[Ziman's formula (on r²SCAN's electron-phonon coupling, with PBEsol's spin-orbit correction)] TaPt2 (space group Immm), spin-orbit: if heavy: temperature coefficient of the phonon-limited resistivity at 300 K (r2SCAN, with any spin-orbit correction) = 0.350 % per K
[r²SCAN] ordered NiGe0.25Si0.75 (space group No. 6): theoretical density = 6.64 g/cm^3, energy relative to competing phases = 23 meV per atom, cohesion energy = 4.97 eV per atom, DOS at E_F = 0.26 per eV per atom
[an independent-particle absorption spectrum (r²SCAN, shifted to HSE06's gap)] ZnGe4Se5 (space group No. 160): computed optical absorption edge minus bandgap = 0.44 eV, 589 nm birefringence = 0.865, real part of the complex refractive index at 589 nm = 5.09
[r²SCAN] AgPdMg2 (space group No. 225): theoretical density = 6.50 g/cm^3, energy relative to competing phases = 7 meV per atom, cohesion energy = 3.06 eV per atom, DOS at E_F = 0.32 per eV per atom
[r²SCAN] In2ZnIr (space group No. 136): computed electronic band gap = 0.27 eV
[a fit to the RPA's screening (on r²SCAN's bands)] Tl8SeSBr4 (space group I-4): range-separation parameter μ = 1.13 Å⁻¹
[r²SCAN] PtCd (space group P4/mmm): magnetic moment per atom = 0.00 μ_B/atom
[Boltzmann equation in r²SCAN, with Lu's mass set to 52] CrBeLuO4 (space group No. 62), temperature: 300, mass of: Lu, mass: 52.0 (remark: without scattering by spins): κ_l,b (300 K, BTE, r2SCAN, mass substitution on one element) = 16.30 W m⁻¹ K⁻¹, κ_L along c at 300 K (r2SCAN BTE, mass of one atomic species changed) = 25.89 W m⁻¹ K⁻¹
[r²SCAN+rVV10] Bi2Th(111) surface (space group No. 129): surface energy σ = 0.86 J m-2
[r²SCAN+rVV10] PdYGeSi (space group No. 63): rigidity modulus = 41 GPa, Young's modulus (Y) = 111 GPa
[r²SCAN, quasi-harmonic to first order] Pd3USe4 (space group Pm-3n): average linear CTE at 300 K (r2SCAN) = 7.5 ppm/°C, linear thermal expansivity α averaged from 300 K to 1000 K using the r2SCAN meta-GGA = 7.9 ppm/°C, Grüneisen γ (300 K, r²SCAN) = 1.12, r2SCAN thermal pressure coefficient at 300 K = 2.08 MPa/K
[r²SCAN] ZrMgY2LiN4 (space group No. 160): rigidity modulus = 129 GPa, Young's modulus (Y) = 308 GPa
[HSE06, on the structure from r²SCAN+U, of the electrons alone, at long wavelengths] Ti5Mn6Ge7O30 (space group No. 2): refractive index (RI) = 2.010, birefringence = 0.121
[HSE06] Ag3SbO4 (space group No. 31): atomic volume = 17.0 Å3/atom
[r²SCAN] InMg3AsSe3(11-20) surface (space group No. 160): E_vac − E_VBM = 5.53 eV
[r²SCAN+rVV10] RhScO3 (space group No. 161): rigidity modulus = 72 GPa, Young's modulus (Y) = 194 GPa
[r²SCAN] AlReSc2 (space group No. 225): rigidity modulus = 55 GPa, Young's modulus (Y) = 144 GPa
[r²SCAN+rVV10] PdCs4 (space group No. 229): ΔH_f = 0.15 eV per atom
[Boltzmann equation in r²SCAN, with Hf's mass set to 118.7] HfSnO4 (space group Cmmm), temperature: 300, mass of: Hf, mass: 118.7: r2SCAN Boltzmann-transport lattice thermal conductivity κ_lat at 300 K, averaged over x, y and z, with the mass of one element artificially changed = 35.14 W m⁻¹ K⁻¹, lattice thermal conductivity along the most conductive direction at 300 K (BTE, r2SCAN, atomic mass of one element changed) = 47.81 W m⁻¹ K⁻¹, κ_lat along the lowest-conductivity axis (T = 300 K, BTE, r²SCAN, mass of one atomic species changed) = 28.78 W m⁻¹ K⁻¹, κ_lat anisotropy ratio (max/min) at 300 K from the r2SCAN phonon BTE with mass substitution on a single element = 1.66, κ_lat (avg., isotopically pure, 300 K, r2SCAN-BTE, mass of one element modified) = 35.91 W m⁻¹ K⁻¹, mean relative phonon linewidth at 300 K (BTE, r2SCAN, one element's mass changed) = 1.04 %
[r²SCAN] TcNb2Se (space group No. 129): ΔH_f = -0.47 eV per atom
[HSEsol] AuAgICl (space group No. 9): ΔH_f = -0.28 eV per atom
[derived from AMSET without the carriers' screening of phonons (r²SCAN's bands fitted to HSE06's, with spin-orbit coupling), and from the phonons' Boltzmann equation (r²SCAN+rVV10)] InNaSb2 (space group No. 113), temperature: 600, bands: hse06, carriers: holes, doping: 19: maximum p-type thermoelectric figure of merit at 600 K (κ_L scaled from 300 K) = 1.15
[a calculation of effective masses (r²SCAN on HSE06's structure, without spin-orbit coupling)] Bi2O3 (space group No. 56): energy separation between the CBM and the opposite-spin conduction band edge = 0.00 eV, energy separation to the next conduction band at the CBM = 0.57 eV, minimum energy spacing between the highest and second-highest valence bands near the band edge = 0.12 eV, effective hole mass m_h* along the direction of smallest mass = 0.68 mₑ, hole effective mass in the heaviest direction = 3.58 mₑ, abs(E_v↑ − E_v↓) = 0.00 eV
[r²SCAN] Cs3Ca2Mo2O12As (space group No. 15): K_0 = 44 GPa
[r²SCAN] Co3PtGa5 (space group R3m), (11-20) surface: surface energy σ = 1.40 J m-2
[r²SCAN+rVV10] Hg2GeSe4 (space group No. 7): atomic volume = 26.5 Å3/atom [expt.: Hg2GeSe4 (I-4): volume = 25.87 Å³/atom (150 K, diffraction)]
[r²SCAN+U] columbite-type V2NiO6: lowest zone-center optical phonon frequency = 70 1/cm
[r²SCAN] Bi2Y6O7 (space group No. 115): minimum plasma frequency over polarization directions = 0.01 eV, ratio of the two largest principal plasma energies (smaller/larger) = 1, solar absorptance α_s (flat surface) = 52 %, T_vis (daylight, 10 nm thick film) = 95 %, plasmonic FOM (−Re ε/Im ε) at 633 nm = 0.00, optical reflectance for 633 nm light = 55 %
[r²SCAN] GeSi6Se12S2 (space group No. 82): magnetic moment per atom = 0.00 μ_B/atom
[r²SCAN] Ac2BiO2 (space group Cmce): magnetic moment per atom = 0.00 μ_B/atom
[r²SCAN] GaZn2AgSe4 (space group No. 121): magnetic moment per atom = 0.00 μ_B/atom
[HSE06, on the structure from r²SCAN+U, of the electrons alone, at long wavelengths] BiNiO3 (space group P-1): refractive index (RI) = 2.586, birefringence = 0.175